Calculated properties

CoMo (Pm-3m), on the lattice of WMo / DFT (PBEsol) (remark: doubtful) / mean Fermi velocity ⟨v_F⟩ 3.096 10⁵ m/s
hexagonal MnTe, -3% biaxial strain in (0001), no Poisson relaxation / PBE+rVV10L / mean Fermi velocity ⟨v_F⟩ 3.379 10⁵ m/s / maximum local spin moment 3.799 μ_B; vs experimental value: unstrained MnTe (P63/mmc): ordered moment = 4.62 μB (single crystal, for Mn, 2 K, single-crystal neutron diffraction)
Heusler FeCo2Si / DFT (PBEsol) / mean Fermi velocity ⟨v_F⟩ 2.535 10⁵ m/s / maximum local spin moment 2.667 μ_B / polarization-averaged intraband plasma energy 6.216 eV / ρ × λ (directional average) 7.626 10⁻¹⁶ Ω m²; vs experimental value: ordered moment = 2.6 μB (L2_1 full Heusler, for Fe, 300 K, XMCD at L2)
trigonal AgCuAl (P3m1), under +4.5% shear between [1-100] and [11-20] / DFT (PBEsol) / mean Fermi velocity ⟨v_F⟩ 9.279 10⁵ m/s / elastic strain energy 3.831 meV/atom / shear stress σ_s 1.828 GPa